Mg5ZnS2Se3Te (space group Pm)
functional: r²SCAN
density ρ: 3.348 g/cm^3
mean nearest-neighbour (NN) spacing: 2.486 Å
length of lattice vector a: 7.215 Å
unit cell dimension b: 4.156 Å
c-axis length: 10.18 Å
β (conventional cell): 90.21 degrees

RuNi2Si6 (001) (space group Immm), film 11.7 angstroms in thickness
functional: GGA-PBE
mean density of states in a window of roughly ±0.2 eV centred on EF: 0.422 states/eV per atom

ordered In0.8Ga0.2As (space group Imm2)
functional: GGA-PBE
remark: doubtful
θD from the mean sound velocity: 245.4 K

chalcopyrite-type LiPN2
functional: PBE+D3(BJ)
remark: doubtful: it includes the strain energy of another functional's geometry
formation energy: -1.01 eV atom⁻¹

BiSb3O4Br4, sheet
functional: PET-OMat-S (machine-learned potential)
largest normal-mode wavenumber at the simulation cell's Brillouin-zone center: 500.9 cm⁻¹

BiIr2NbS8 (space group Pmn21)
functional: PBE+D3(BJ)
computed band gap Eg: 0.00 eV

InAl2N3 (space group P3m1), Pb substituting for Al (site 2 of 4), doped with 25% lead
functional: r²SCAN
total magnetic moment per cell: 0.975 μ_B
largest local magnetic moment (spin contribution): 0.373 μ_B

SnCu, (10-10) film, about 7 Å thick, with Al for the outermost Sn
functional: GGA-PBEsol
mean nearest-neighbour (NN) spacing: 2.475 Å
height difference Δz between the highest and lowest atoms: 4.423 Å
substituent–host NN distance in the slab: 2.442 Å

zinc-blende boron phosphide (110) (space group F-43m), film 11.3 angstroms in thickness
functional: rSCAN
ionization potential: 5.81 eV

WSSe (space group Pm), sheet, layer count 4
functional: HSE
computed band gap Eg: 1.01 eV
experiment: WSSe (P3m1): optical gap = 1.89 eV (film, 1 layer, 4 K, reflectance contrast and photoluminescence)

ordered Si0.5Ge0.5C (space group P-4m2), neutral vacancy on the C sublattice (next to 4 Ge), 32-atom supercell, referenced to the pure elements
functional: GGA-PBEsol
formation enthalpy: 2.19 eV

ordered W0.5Mo0.5Se2 (space group Pmmn), sheet, layer count 4
functional: LDA
ionization potential: 5.31 eV

L12 Pd3Au (space group Pm-3m)
functional: GGA-PBEsol
VRH shear modulus G: 54.88 GPa
Hill Young's modulus EH: 150.7 GPa
intraband plasma frequency ωp (isotropic average): 6.435 eV
(ρλ)_avg over directions: 6.480 10⁻¹⁶ Ω m²
ΔE_mix vs. Fm-3m Pd and Fm-3m Au: -56.31 meV per atom
VRH Poisson's ratio: 0.373

HfTiGeSi3 (space group C2)
functional: r²SCAN
mean density of states in a window of roughly ±0.2 eV centred on EF: 0.325 states/eV per atom

cubic boron arsenide (110) (space group F-43m), film 20.4 angstroms in thickness
functional: LDA
remark: doubtful: it includes the strain energy of another functional's geometry
γ_surf: 1.83 J/m2

HgZnSSe (space group R3m), neutral Hg vacancy, 28-atom cell
functional: revPBE+D3(BJ)
remark: doubtful
total magnetic moment per cell: 0.488 μ_B
largest local magnetic moment (spin contribution): 0.105 μ_B